Computed values

1. Ge₃Si₃N₈ (Pm), substitutional O impurity at the N site (site 4 of 8), with 6.25% oxygen: HSE06@PBE calculated widest gap near the Fermi level 2.218 eV, calculated gap between filled and empty levels 1.149 eV, net spin moment of the cell 1 μB, largest spin moment on one atom 0.200 μB
2. hexagonal ReB2 (P63/mmc), (10-10) surface, 7.6 Å film: DFT (PBE) work function 4.85 eV
3. SrHCl (P4/nmm): WC volume 19.0 Å³ per atom [lab value: volume 19.55 Å³/atom (diffraction)]
4. (0001)-oriented α-quartz GeO₂ surface (P3₂21), film thickness 5.7 Å: PBE+D3(BJ) electron affinity 6.29 eV
5. InAlO₃ (R3c): PBE+D3 formation energy -2.26 eV per atom
6. Y₃Sc₂InN₆ (Pmm2), neutral N interstitial, pure-element reservoirs, 24-atom supercell: PET-OMAD-S (machine-learned potential) formation energy 1.74 eV
7. GaS (P6₃mc), substitutional P impurity at the S site (site 1 of 4), sublattice concentration 1/24: DFT-LDA calculated widest gap near the Fermi level 0.796 eV, calculated gap between filled and empty levels 0.000 eV [lab value: undoped GaS (phase not stated): band gap 2.5 eV (indirect, bulk)]
8. Sr2MgB2S6 (C2/m): DFT (PBEsol) calculated widest gap near the Fermi level 1.503 eV, calculated gap between filled and empty levels 1.503 eV
9. (001)-oriented K2NiF4-type Cs₂AgF₄ surface (I4/mmm), film thickness 22.2 Å: DFT (PBE) work function 4.17 eV
10. Sb₄Se₃S₃, freestanding sheet: MACE-MPA-0+D3(BJ) (machine-learned potential) energy of mixing from Sb2S3 and Sb2Se3 as such sheets 4.986 meV/atom
11. SnPtS₂Se₂ (P3m1): optB88-vdW calculated gap between filled and empty levels 0.114 eV
12. (001)-oriented tetragonal rutile VO₂ surface, film thickness 7.0 Å: DFT (PBEsol) work function 4.71 eV [lab value: VO2 (P21/c): work function 4.81 eV]
13. BN (F-43m), (110) surface, 6.4 Å film: LAK ionization potential 6.84 eV
14. VPtSe₂Te₂ (Cm): PBE+D3(BJ) formation energy -0.42 eV per atom
15. Ti₂CrN₃ (P3̄m1), substitutional Nb impurity at the Cr site, sublattice concentration 1/4: DFT (PBEsol) lattice constant a 2.970 Å, lattice constant c 7.230 Å, mean distance from the doped site to its 6 nearest neighbours 2.120 Å, change in volume per atom 2.425 %
16. (010)-oriented SnGeS₂ surface (Cm), film thickness 4.0 Å: DFT (PBE) surface energy 0.09 J/m²